crystal & space group & method & total magnetic moment per atom [Bohr magnetons per atom] & observed \\
\hline
Br5GeMnRb & C2/c & r2SCAN+U+rVV10 & 0.0 & - \\
AsHfV & Pnma & r2SCAN meta-GGA & 0.0 & - \\
Co5Ni4Pt & P1 & r2SCAN meta-GGA & 1.3 & - \\
CsRb2Mo3F12 & R-3m & r2SCAN+U & 0.5 & - \\
Li3Ag3CuF8 & C2/m & r2SCAN meta-GGA & 0.0 & - \\
C12Cr8La20Te7 & Fm-3m & r2SCAN meta-GGA & 0.0 & - \\
orthorhombic perovskite scandium chromite & - & r2SCAN+U & 0.0 & - \\
RbMgUCl6 & P-31c & r2SCAN+U & 0.3 & - \\
Cu2NiO2 & C2/c & r2SCAN+U & 0.0 & - \\
SbSn5Y8 & I-4 & r2SCAN meta-GGA & 0.1 & - \\
CoGa2Mn & I4/mmm & r2SCAN meta-GGA & 0.0 & CoGa2Mn (Fm-3m): saturation moment per atom 0.335 μB (5 K, magnetometry) \\
Li4FeTeO6 & C2 & r2SCAN+U & 0.3 & - \\
CoGeMn & P3m1 & r2SCAN meta-GGA & 0.0 & CoGeMn (orthorhombic TiNiSi-type, Pnma): saturation moment per atom 1.287 μB (literature measurement) \\
cobalt(III) phosphate (CoPO4) & Pca21 & r2SCAN+U & 0.0 & - \\
FeRh2Sc & P4/mmm & r2SCAN meta-GGA & 0.0 & - \\
Hf5Mn4Ni & P4/mmm & r2SCAN meta-GGA & 0.0 & - \\
neptunyl difluoride (NpO2F2) & R-3m & r2SCAN+rVV10 & 0.0 & - \\
F13Rb2 & P-1 & r2SCAN meta-GGA & 0.1 & - \\
Cl5CoCuK & C2/c & r2SCAN+U+rVV10 & 0.0 & - \\
FeLiSe3V & P21/m & r2SCAN meta-GGA & 0.0 & - \\
K2Li2PuO4 & C2/m & r2SCAN meta-GGA & 0.0 & - \\
EuN3O9 & P21/c & r2SCAN+rVV10 & 0.5 & - \\
F7Gd2Rb & Cmmm & r2SCAN meta-GGA & 0.0 & - \\
BiLaY & I4/mmm & r2SCAN+rVV10 & 0.2 & - \\
CUBICON-type NNa3O9P3V & - & r2SCAN+U & 0.1 & - \\
NbNiPt6 & Fmmm & r2SCAN meta-GGA & 0.0 & - \\
NaPuGe2Br8 & P-1 & r2SCAN+U & 0.4 & - \\
Cu2Pd9Zn & P4/mmm & r2SCAN meta-GGA & 0.0 & - \\
Rb2HgNbBr6 & R-3m & r2SCAN+rVV10 & 0.1 & - \\
CoNi3Pt & P21/m & r2SCAN meta-GGA & 0.9 & - \\
Gd4O9Sr3 & R3 & r2SCAN meta-GGA & 0.0 & - \\
As2O8PuTl & C2/m & r2SCAN+U & 0.2 & - \\